Computed values

We ran DFT (PBEsol) on c-BP (at 20 GPa) and found that its mean atomic volume is 10.5 Å³ per atom. Measurements on BP (F-43m) at ambient pressure find a volume of 11.77 Å³/atom (diffraction).

When α-Zr (+1% biaxial strain in the (0001) plane) is calculated with CHGNet 0.3.0 (machine-learned potential), the mean atomic volume is 23.6 Å³ per atom. As measured, unstrained Zr (P63/mmc) has a volume of 23.28 Å³/atom (diffraction).

When L10 AuCu [P4/mmm] (at 12 GPa) is calculated with EAM (force field) (remark: doubtful: it relaxed to a cell whose proportions differ from the given one's by over 8%), the mean atomic volume is 13.4 Å³ per atom. As measured, AuCu (P4/mmm) at ambient pressure has a volume of 14.39 Å³/atom (diffraction).

We ran PET-OMAD-S (machine-learned potential) on Zn3CdO4 [Pm-3m] and found that its mean atomic volume is 10.7 Å³ per atom.

When rock-salt TiN [Fm-3m] is calculated with DFT (r2SCAN), the mean atomic volume is 9.5 Å³ per atom. As measured, it has a volume of 9.51 Å³/atom (diffraction).

We ran PET-OMAD-S (machine-learned potential) on cubic K₂SiF₆ [Fm-3m] (at 9 GPa) and found that its mean atomic volume is 11.7 Å³ per atom. As measured, K2SiF6 (Fm-3m) at ambient pressure has a volume of 14.47 Å³/atom (diffraction).

We ran EAM (force field) on B2 MgAu [Pm-3m] and found that its mean atomic volume is 19.1 Å³ per atom. In the lab, it shows a volume of 17.31 Å³/atom (diffraction).

We ran GFN1-xTB (tight binding) on ordered Si₀.₅Ge₀.₅ [Pmma] (-0.5% biaxial strain in the (001) plane) and found that its mean atomic volume is 23.0 Å³ per atom.

We ran PBE+D3 on Na2HgO2 [I4/mmm] (-3% biaxial strain in the (001) plane) and found that its mean atomic volume is 15.1 Å³ per atom. Experiment gives unstrained Na2HgO2 (I4/mmm) a volume of 15.58 Å³/atom (diffraction).

We ran SevenNet-0 (machine-learned potential) on zinc-blende GaN [F-43m] and found that its mean atomic volume is 11.7 Å³ per atom. Experiment gives GaN (P63mc) a volume of 11.52 Å³/atom (diffraction).

When AlB2-type YB₂ [P6/mmm] is calculated with DFT (PBE), the mean atomic volume is 12.1 Å³ per atom. Experimentally, it has a volume of 11.98 Å³/atom (diffraction).

When KYS2 [R-3m] (at 6 GPa) is calculated with DFT (PBE), the mean atomic volume is 23.5 Å³ per atom. In experiments on KYS2 (R-3m) at ambient pressure, the volume is 25.54 Å³/atom (293 K, diffraction).

We ran DFT (PBEsol) on Ti₂AlN MAX phase and found that its mean atomic volume is 12.9 Å³ per atom.

We ran PET-MAD-S 1.6+D3(BJ) (machine-learned potential) on 2H-SnS2 [P-3m1] (-3% biaxial strain in the (0001) plane) and found that its mean atomic volume is 22.1 Å³ per atom.

We ran DFT (PBE) on A15 Ti₃Pt and found that its mean atomic volume is 16.1 Å³ per atom. Measurements on Ti3Pt (Pm-3n) find a volume of 15.91 Å³/atom (diffraction).

When Ti₂VC₃ (titanium vanadium carbide) [I4/mmm] is calculated with DFT (PBEsol), the mean atomic volume is 9.5 Å³ per atom.

When B1 LiCl is calculated with DFT (r2SCAN), the mean atomic volume is 16.9 Å³ per atom. Experimentally, it has a volume of 17.00 Å³/atom (diffraction).

We ran PET-OMat-S (machine-learned potential) on rock-salt NbC [Fm-3m] (+0.8% biaxial strain in the (111) plane) and found that its mean atomic volume is 11.5 Å³ per atom. In the lab, unstrained NbC (Fm-3m) shows a volume of 11.16 Å³/atom (diffraction).

When Lu [P63/mmc] (+2% uniaxial strain along [0001]) is calculated with DFT (PBE), the mean atomic volume is 29.3 Å³ per atom. Experiment gives unstrained Lu (P63/mmc) a volume of 29.50 Å³/atom (diffraction).

When GaAl2AsN4 [I-42m] is calculated with AM05, the mean atomic volume is 12.0 Å³ per atom.

When RuO2 [P42/mnm] (-0.5% uniaxial strain along [001]) is calculated with SevenNet-l3i5 (machine-learned potential), the mean atomic volume is 10.8 Å³ per atom. In experiments on unstrained RuO2 (P42/mnm), the volume is 10.46 Å³/atom (diffraction).

We ran DFT (PBEsol) on In₄As₃N [P-43m] and found that its mean atomic volume is 24.5 Å³ per atom.

When w-BN [P63mc] (+0.8% biaxial strain in the (11-20) plane) is calculated with PET-OMat-S (machine-learned potential), the mean atomic volume is 6.0 Å³ per atom. In the lab, unstrained BN (F-43m) shows a volume of 5.91 Å³/atom (diffraction).

We ran EDIP (force field) on hexagonal diamond Si [P63/mmc] (at 2 GPa) and found that its mean atomic volume is 19.6 Å³ per atom. When Si (Fd-3m) at ambient pressure is measured, the volume is 20.02 Å³/atom (diffraction).

We ran PET-OMAD-S (machine-learned potential) on SnGe4C [I-4m2] and found that its mean atomic volume is 20.3 Å³ per atom.

We ran PET-MAD-S 1.6 (machine-learned potential) on GeSi3 [P-4m2] and found that its mean atomic volume is 20.8 Å³ per atom.

When B₂NAs [P-4m2] (-3% uniaxial strain along [110]) is calculated with DFT (PBEsol), the mean atomic volume is 9.3 Å³ per atom.

We ran DFT (r2SCAN) on GaBPSb [P3m1] (+4.5% biaxial strain in the (0001) plane) and found that its mean atomic volume is 20.9 Å³ per atom.

When Ba4Se3O [Pm-3m] is calculated with DFT (PBE), the mean atomic volume is 33.9 Å³ per atom.

When O3-NaScO2 [R-3m] (at 2 GPa) is calculated with WC, the mean atomic volume is 11.4 Å³ per atom. Measurements on NaScO2 (R-3m) at ambient pressure find a volume of 11.77 Å³/atom (diffraction).

When zinc-blende BAs is calculated with DFT (PBE), the mean atomic volume is 14.0 Å³ per atom. When it is measured, the volume is 13.63 Å³/atom (diffraction).

When B2 MgAg [Pm-3m] (+1.5% biaxial strain in the (001) plane) is calculated with DFT (PBEsol) (remark: doubtful: the k-mesh, or the interpolation on it, may be too coarse), the mean atomic volume is 17.9 Å³ per atom. As measured, unstrained MgAg (Pm-3m) has a volume of 18.16 Å³/atom (diffraction).